Calculated properties

DFT-HSE06 run on Ca₂CrO₆W in P1̄, triclinic finished: largest unsigned sphere-projected magnetic moment among chromium sites = 2.37 Bohr magnetons, largest unsigned sphere-projected magnetic moment among tungsten sites = 0.40 Bohr magnetons [experiment: Ca2CrO6W (P21/c): ordered moment = -0.22 μB (powder, for W, XMCD sum rules)]
r2SCAN+U run on CaFe2O4-type CaCo₂O₄ finished: first-order pressure coefficient of the electronic gap = 7.1 meV/GPa, calculated ∂E_g/∂(ln V) = -1.53 eV, calculated change in the smallest direct energy gap per unit volumetric strain = -1.53 eV, bulk modulus −V(∂P/∂V) = 215 GPa